Al2GaIn2Sb5 [Cm]; GGA-PBE; volume: 32.5 Å^3/atom
InScN2 [P4/mmm], +1.2% [110] uniaxial strain; r²SCAN; volume: 12.1 Å^3/atom
ReMo3S8 [Imm2]; GFN1-xTB (tight binding) (remark: doubtful: it relaxed to a cell whose proportions differ from the given one's by over 8%); volume: 17.7 Å^3/atom
NbZrPbCaO6 [P4mm], at 5 GPa; PET-MAD-S 1.6 (machine-learned potential); volume: 13.3 Å^3/atom
NbSiO4 [Cmmm]; SevenNet-0 (machine-learned potential); volume: 9.9 Å^3/atom
Na3As-type Rb3Sb; GGA-PBEsol; volume: 47.6 Å^3/atom
wurtzite AlN [P63mc], -2.4% uniaxial strain along [11-20]; PBE+D3(BJ); volume: 10.3 Å^3/atom; vs lab value: unstrained AlN (P63mc): volume 10.43 Å³/atom (diffraction)
SnGeSi5C5 [Cm]; r²SCAN; volume: 16.8 Å^3/atom
PtHf4Si3 [Pm], biaxially strained by +3% in the (001) plane; PET-OMat-S (machine-learned potential); volume: 18.4 Å^3/atom
CsPbI3 [P4/mbm]; r²SCAN; volume: 49.5 Å^3/atom; vs lab value: CsPbI3 (Pnma): volume 44.51 Å³/atom (295 K, diffraction)
TiMoCo6 [P-6m2]; r²SCAN; volume: 11.1 Å^3/atom
Ag3Au [Cmmm], +3% [001] uniaxial strain; GGA-PBE; volume: 17.9 Å^3/atom
wurtzite CdS [P63mc]; GGA-PBEsol; volume: 24.7 Å^3/atom; vs lab value: volume 25.12 Å³/atom (diffraction)
TiZrCN [P4/mmm]; GGA-PBEsol; volume: 11.0 Å^3/atom
TiGeSi [C2/c], +0.5% [100] uniaxial strain; GGA-PBE; volume: 15.2 Å^3/atom
θ-Ga2Cu; PBE+D3(BJ); volume: 15.2 Å^3/atom; vs lab value: volume 15.59 Å³/atom (diffraction)
Ca2NCl [P-3m1]; SevenNet-0+D3(BJ) (machine-learned potential); volume: 18.8 Å^3/atom
ZnSn2Te3 [P-3m1]; GGA-PBE; volume: 29.6 Å^3/atom
Ti2PbBa3O9 [P4mm], at 15 GPa; r²SCAN; volume: 12.7 Å^3/atom
ZnS [P63mc], biaxially strained by +1.6% in the (0001) plane; Stillinger-Weber (force field); volume: 20.0 Å^3/atom; vs lab value: unstrained ZnS (16-layer polytype, P63mc): volume 19.78 Å³/atom (diffraction)
GaInO3 [Cm], biaxially strained by +1.5% in the (100) plane; GGA-PBE; volume: 12.6 Å^3/atom; vs lab value: unstrained GaInO3 (P63/mmc): volume 11.42 Å³/atom (diffraction)
L12 InPt3; CHGNet 0.3.0 (machine-learned potential); volume: 16.6 Å^3/atom; vs lab value: volume 15.86 Å³/atom (diffraction)
CsTlTiF6 [P3m1], -3% uniaxial strain along [11-20]; GGA-PBEsol; volume: 17.7 Å^3/atom
SnPbBa2O6 [Fm-3m], at 6 GPa; r²SCAN; volume: 14.4 Å^3/atom
AlGaAu [F-43m]; SevenNet-0 (machine-learned potential); volume: 19.2 Å^3/atom
Ta2NaLaO7 [I-4m2]; GGA-PBEsol; volume: 14.6 Å^3/atom
NbCoPb [F-43m]; PET-OMAD-S (machine-learned potential); volume: 17.9 Å^3/atom
Ti4CN [I-4m2], biaxially strained by -1% in the (001) plane; rSCAN; volume: 12.8 Å^3/atom
LaAu3GeAl [P2/m]; PET-OMat-S (machine-learned potential); volume: 20.6 Å^3/atom
Al2GaIn3Sb6 [P3m1]; GGA-PBEsol; volume: 31.8 Å^3/atom
GaInN2 [P3m1], -2.4% [1-100] uniaxial strain; PET-MAD-S 1.6 (machine-learned potential); volume: 13.3 Å^3/atom
bcc Sn; LDA; volume: 25.6 Å^3/atom; vs lab value: Sn (I41/amd): volume 27.06 Å³/atom (298 K, diffraction)